| formula | space group | case | theory | remark | result | experimental value |
|---|---|---|---|---|---|---|
| Mg₂O₃Zn | P2₁/m | - | DFT (PBEsol) | - | shear modulus (Hill average) 99.66 GPa; Young's modulus (Hill average) 249.2 GPa; Poisson's ratio (Hill average) 0.250; longitudinal speed of sound in a polycrystal 7.949 km/s; transverse speed of sound in a polycrystal 4.588 km/s; elastic Debye temperature 716.8 K | - |
| AlAsIn₂P₂ | I4̄m2 | - | PET-OMat-S (machine-learned potential) | - | volume 25.3 Å³/atom | - |
| Sc2Se3 | Pnma | - | DFT (PBE) | - | lattice constant a 10.61 Å; lattice constant b 3.791 Å; lattice constant c 10.60 Å; density 5.091 g/cm³; mean distance to the nearest neighbour 2.760 Å; shortest distance between two atoms 2.750 Å | Sc2Se3 (Sc2S3 type, orthorhombic, Fddd): density 4.55 g/cm³ (298 K) |
| Al5P4As | Imm2 | - | vdW-DF-cx | doubtful | mean electron mass 0.32 m_e | - |
| MgS₂Zn(112̄0) surface | R3m | 3.9 Å film | DFT (PBE) | - | calculated band gap 3.18 eV | - |
| rock-salt PbTe(110) surface | - | 9.1 Å film | DFT (PBE) | - | ionization energy 4.51 eV | PbTe (Fm-3m): ionisation energy 4.9 eV (photoemission threshold) |
| Al₄P₃Sb | P1 | Ge_P (site 2 of 3), 1 in 12 | SevenNet-0 (machine-learned potential) | - | substitution energy 1.28 eV | - |
| beta-N₄Si₃(0001) surface | - | 5.9 Å film | r2SCAN meta-GGA | doubtful: it includes the strain energy of another functional's geometry | surface energy 2.89 J/m2 | N4Si3 (phase not stated): mean surface energy 1.8 J/m² (clean powder) |
| C₅PbSi₄ | I4̄ | V_C⁰ (4-fold site), 30-atom cell | DFT (PBE) | doubtful | calculated gap between filled and empty levels 0.000 eV | - |
| MoN₂Zr(112̄0) surface | P6̄m2 | 6.0 Å film | DFT (PBE) | doubtful: it includes the strain energy of another functional's geometry | surface energy 1.96 J/m2 | - |
| Nb₂PdS₃Se₃ | Cm | nanosheet, 1 layer | DFT (PBE) | - | calculated band gap 0.00 eV | - |
| HfTiSi2O8 | I-4m2 | neutral Si vacancy (site 1 of 2), 36-atom cell, from the pure elements | DFT (PBE) | - | defect formation energy 13.50 eV | - |
| Ge₂Si₄W₃(010) surface | Fmm2 | 13.8 Å film | DFT-LDA | - | work function 4.60 eV | - |
| Hf₄S₇Se | - | nanosheet | DFT (PBE) | - | energy of formation -1.56 eV/atom | - |
| chalcopyrite CuGaSe₂(110) surface | - | 6.0 Å film | DFT (PBE) | - | calculated band gap 0.79 eV | bulk CuGaSe2 (chalcopyrite, I-42d): band gap 1.68 eV |
| O₄TiZr | Pmmm | - | SevenNet-0 (machine-learned potential) | - | energy of formation -3.14 eV/atom | O4TiZr (Pbcn): formation enthalpy -2024.1 kJ/mol (298 K) |
| SnZnSe2 | R3m | sheet, 3 layers | PBE+D3(BJ) | doubtful | ionization energy 4.05 eV | - |
| 2H-MoTe₂ | - | nanosheet, 1 layer | r2SCAN+rVV10 | - | hole mass (harmonic mean over directions) 0.628 m_e | - |
| CNTi₂(110) surface | P4/mmm | 10.7 Å film | r2SCAN meta-GGA | - | density of states within about 0.2 eV of the Fermi level 0.311 states/eV per atom | - |
| zinc-blende GaP | F-43m | - | PET-MAD-S 1.6 (machine-learned potential) | - | shear modulus (Hill average) 49.65 GPa; Young's modulus (Hill average) 122.8 GPa; elastic constant C11 122.7 GPa; elastic constant C12 55.45 GPa; elastic constant C44 64.45 GPa; Poisson's ratio (Hill average) 0.237 | shear modulus 56.5 GPa, Young's modulus 142 GPa, C11 141.2 GPa (single crystal, 300 K), C12 62 GPa, C44 70.47 GPa (zincblende, single crystal, 300 K, n-type, 1-8e16 cm-3), Poisson's ratio 0.31 (single crystal) |
| Ag₄Sb₂Sr | R3̄m | - | r2SCAN meta-GGA | - | density of states within about 0.4 eV of the Fermi level 0.127 states/eV per atom | - |
| Co₂NiS₂Sn₂ | C2/m | - | PET-OMat-S (machine-learned potential) | - | shear modulus (Hill average) 46.19 GPa; Young's modulus (Hill average) 118.6 GPa; highest zone-centre vibration of the computed cell 395.6 cm⁻¹; energy of mixing from Ni3Sn2S2 and Co3Sn2S2 in the R-3m structure 17.02 meV/atom; Poisson's ratio (Hill average) 0.284; longitudinal speed of sound in a polycrystal 4.649 km/s | - |
| BN | - | nanosheet | PBE+D3 | - | calculated band gap 4.61 eV | - |
| In₂N₅Sc₃ | R3̄m | V_N⁰ (next to 6 Sc), 30-atom cell | DFT (PBEsol) | - | calculated widest gap near the Fermi level 0.552 eV; calculated gap between filled and empty levels 0.000 eV | - |